DFT results

| compound | symmetry | case | theory | result | measured |
|---|---|---|---|---|---|
| Ca3Mn2O8 | R-3m, No. 166 | - | r²SCAN | effective mass of electrons 1.61 mₑ | - |
| ZrTaTi2Si4 | Pmmm, No. 47 | biaxially strained by -3.6% in the (100) plane, cell otherwise fixed | GGA-PBEsol | nearest-neighbor distance averaged over all atoms 2.570 Å; minimum first-shell distance around Zr 2.609 Å; d_max from Zr to its first coordination shell 2.840 Å | - |
| BaHfTi2O7 | Imma, No. 74 | pressurized to 4 GPa | r²SCAN | lattice constant a 6.852 Å; b 7.345 Å; unit-cell parameter c 10.54 Å; density 6.557 g/cm3; nearest-neighbor distance averaged over all atoms 2.004 Å; minimum first-shell distance around Ti 1.814 Å | - |
| PbHg2ZnTe4 | Aem2, No. 39 | - | GGA-PBEsol | E − E(Pmm2 ordering) 13.94 meV atom⁻¹ | - |
| SiGa | I-4m2, No. 119 | - | GGA-PBEsol | DOS within ~0.2 eV of EF 0.425 states/eV per atom; Fermi velocity averaged over the Fermi surface 11.67 10⁵ m/s | - |
| NbMo2ReS8 | - | isolated sheet, both in-plane lattice constants changed by +2% | HSE | calculated smallest direct gap 1.550 eV | - |
| zinc-blende Si0.5Ge0.5 | F-43m, No. 216 | - | PET-OMat-S (machine-learned potential) | Vickers hardness HV from an empirical formula 8.040 GPa; polycrystalline longitudinal elastic wave velocity vl 6.136 km/s; transverse elastic wave velocity in the polycrystal 3.739 km/s; ΘD (elastic) 439.1 K | - |
| InCuS2 | P3m1, No. 156 | - | GGA-PBEsol | volume 18.9 Å³/atom | InCuS2 (I-42d): volume = 21.04 Å³/atom (diffraction) |